Simulation summary

Formula, Space group, Method, Volume per atom [Å³ per atom], experimental value
ordered NbW0.5Mo0.5, F-43m, SevenNet-0 (machine-learned potential), 17.0, -
YInSe2, R-3m, HSE06, 28.6, -
Ca4Ag2AuBi, R-3m, PBEsol, 25.0, -
ZrV3N4, Pm-3m, PBEsol, 9.5, -
CsPbSb, Cmc2_1, HSE06, 43.7, -
SrCaRuCuZn6, Cm, r2SCAN, 20.1, -
IrCo4Ni3, P3m1, MACE-MPA-0 (machine-learned potential), 11.7, -
ordered Mg0.2Zn0.8S0.8Se0.2, Imm2, HSE06, 21.1, -
Fe2Co3Pt3Ni4, P-1, MACE-MPA-0 (machine-learned potential), 12.5, -
Fe6NiPtN2, Fm-3m, r2SCAN, 11.1, -
NbMoAs4, P2/m, PET-OMat-S (machine-learned potential), 17.9, -
Hf2Zr2FeNiAs2, Pm, PET-OMat-S (machine-learned potential), 17.6, -
BaCu2O2, I4_1/amd, PBEsol, 16.2, volume = 16.48 Å³/atom (diffraction)
Na5HClF3, Cm, r2SCAN, 14.5, -
RuFeAl2, Fm-3m, PET-OMat-S (machine-learned potential), 12.9, -
KMgCuSe2, P2/c, r2SCAN, 26.3, -
U3O8, P-31m, MACE-MPA-0 (machine-learned potential), 14.2, volume = 15.12 Å³/atom (diffraction)
Ti5VGa6, Immm, r2SCAN+D3(BJ)-ATM, 14.9, -
Ta6Ru5Rh, C2/m, PBEsol, 15.5, -
Ta2NbWC4, P4mm, PET-OMAD-S (machine-learned potential), 10.8, -
Sc3Cu2Al, P4/mmm, r2SCAN, 17.8, -
CaMg2CdTe4, I4/mmm, LDA, 26.9, -
Tl2PtCl4Br2, I4/mmm, r2SCAN, 27.9, -
In2GaP2As, P-3m1, PET-OMat-S (machine-learned potential), 20.6, -
NaCuZnSnS4, I-4, HSEsol, 21.7, -
NaCa2NSe, P4/mmm, PET-OMAD-S (machine-learned potential), 20.2, -
Ba3CaO4, Pm-3m, SevenNet-0 (machine-learned potential), 20.4, -
Sr2Ni2Sn2N, C2/m, r2SCAN, 21.6, -
InSiO3, P-31m, BLYP, 14.5, -
B2 AgCd, -, r2SCAN, 18.8, volume = 18.46 Å³/atom (diffraction)
MgHgZn2Se4, I-4, PET-MAD-S 1.6+D3(BJ) (machine-learned potential), 24.8, -
Y2PtTe, R-3m, r2SCAN+D3(BJ), 26.6, -